Simulation summary

We ran MACE-MPA-0 (machine-learned potential) on Y2RuCo3 in R-3m (on the lattice of Sc2RuCo3) (remark: without LO-TO splitting) and found that its ω_max(Γ) is 304 cm-1.
In experiments on AlN (P63mc), a = 3.11 Å (hP4) and the density is 3.3 g/cm³ (wurtzite, 298 K). When wurtzite AlN in P63mc is calculated with DFT-r2SCAN, the a-axis lattice constant is 3.107 angstrom, the lattice constant c is 4.979 angstrom, the calculated density is 3.271 g/cm^3, the average distance from each atom to its closest neighbor is 1.888 angstrom and the average distance between Al and its 4 nearest neighbours is 1.891 angstrom.
When VAg2PO6 in C2/m (-1% biaxial strain parallel to (010)) is calculated with DFT-PBEsol, the total energy per atom referenced to zero strain is 0.888 meV/atom and the mean in-plane normal stress in the tension-positive convention is -1.193 GPa.
When RhNiF6 in R-3 (+1.2% biaxial strain parallel to (0001)) is calculated with DFT-r2SCAN (remark: without LO-TO splitting), the ω_max(Γ) is 566 cm-1.
We ran vdW-DF2 on T′-phase lanthanum copper oxide and found that its density of states N(E) averaged over approximately EF ± 0.2 eV is 0.290 states/eV per atom.
We ran DFT-PBEsol on PdMoNbTa in F-43m (remark: without LO-TO splitting) and found that its ω_max(Γ) is 212 cm-1.
Measurements on PtGe (Pnma) find a volume of 16.08 Å³/atom (diffraction). When MnP-type platinum monogermanide is calculated with mBEEF, the V/N is 15.8 A^3/atom.
We ran DFT-r2SCAN on ordered ZnSiP1.5Sb0.5 in C2 and found that its orientationally averaged effective hole mass (harmonic average) is 0.232 m_0.